Calculated properties

La4SbAs3 (Pm-3m) by PET-OMAD-S (machine-learned potential) → highest zone-centre vibration of the computed cell 147.6 cm⁻¹, energy of mixing from LaSb and LaAs in the Fm-3m structure 34.49 meV/atom
Co4N (Pm-3m) by PBEsol → magnetic moment 1.24 μB/atom
Rh3Pt (Pm-3m) by PBEsol+DMFT → largest lasting moment of a d shell in the paramagnet 0.155 μB, largest instantaneous moment of a d shell 1.318 μB, mass enhancement of the quasiparticles 1.205
PbLu2F2 (R-3m) by r2SCAN+D3(BJ) → density 10.13 g/cm³, mean distance to the nearest neighbour 2.494 Å, lattice constant a 3.468 Å, lattice constant c 28.10 Å, mean distance from the F site to its 3 nearest neighbours 2.335 Å
AlIn2P2As (P3m1) by PET-MAD-S 1.6 (machine-learned potential) → elastic constant C44 28.48 GPa, Poisson's ratio (Hill average) 0.288, Vickers hardness (empirical estimate) 4.903 GPa, longitudinal speed of sound in a polycrystal 4.980 km/s, transverse speed of sound in a polycrystal 2.718 km/s, elastic Debye temperature 309.6 K
tetragonal VLaO4 (I4_1/amd) by r2SCAN → formation energy -3.29 eV/atom
Lu3S4 (C2/m) by WC (remark: doubtful: it includes the strain energy of another functional's geometry) → formation energy -2.16 eV/atom
Al4CuNi5 (P4/mmm) by PBEsol → resistivity at 300 K 6.7 μΩ cm
SnAlRe (I4mm) by PET-OMat-S (machine-learned potential) → lowest optical phonon at the zone centre (negative if imaginary) 145.3 cm⁻¹, mean lattice thermal conductivity at 300 K 15.87 W/(m K), lattice thermal conductivity across the c axis at 300 K 16.05 W/(m K), lattice thermal conductivity along the c axis at 300 K 15.52 W/(m K), mean lattice thermal conductivity at 300 K with a single isotope of each element 16.46 W/(m K)
B5N3PAs (Imm2) by r2SCAN0 → volume 8.2 Å³/atom
NbTa2Hf3C6 (P-3m1) by r2SCAN → volume 11.8 Å³/atom
ordered In0.2Al0.8Sb (I-4) by optB88-vdW (remark: doubtful: it includes the strain energy of another functional's geometry) → formation energy -0.24 eV/atom
PbMgZn2Se2Te2 (Cm) by PET-OMat-S (machine-learned potential) → bulk modulus 32 GPa
Ni4Pd3Cu (R-3m) by r2SCAN+rVV10 (remark: doubtful: it includes the strain energy of another functional's geometry) → energy of mixing from PdNi and CuNi in the R-3m structure 14.51 meV/atom
AlPtCoMn (F-43m) by PBEsol → elastic Debye temperature 395.6 K
Mg3HgSe3Te (P3m1), +2.4% isotropic strain within the (11-20) plane by PBEsol → volume 28.9 Å³/atom
Sc4MgZn3Sn4 (Imm2) by r2SCAN → density of states within about 0.4 eV of the Fermi level 0.416 states/eV per atom
ordered GaP0.6As0.4 (Cm), P = 1 GPa by DD-r2SCANH+SOC → computed band gap 2.01 eV [observed: GaP0.6As0.4 (alloy, F-43m) at ambient pressure: band gap 2.1 eV (300 K)]
OsGa3 (P42/mnm), -1.2% biaxial strain in the (001) plane by r2SCAN → computed smallest direct gap 1.084 eV
AlAuLiCa (Cmc2_1) by HSEsol → computed band gap 0.00 eV
MgBaO2 (P4/nmm) by r2SCAN (remark: doubtful) → hole mass (harmonic mean over directions) 1.475 m_e
AgPd3Hf2 (P4mm) by BEEF-vdW → density of states within about 0.2 eV of the Fermi level 0.379 states/eV per atom
MgGeN2 (R-3m), under uniaxial strain of +1% in the [11-20] direction by PBEsol+D3 → energy relative to the unstrained cell 1.152 meV/atom, uniaxial stress, positive in tension 3.859 GPa
ZnCu2Cl4 (P-42m) by PBEsol → elastic constant C13 26.41 GPa, elastic constant C33 39.85 GPa, elastic constant C44 18.83 GPa, Poisson's ratio (Hill average) 0.328, longitudinal speed of sound in a polycrystal 3.440 km/s, transverse speed of sound in a polycrystal 1.739 km/s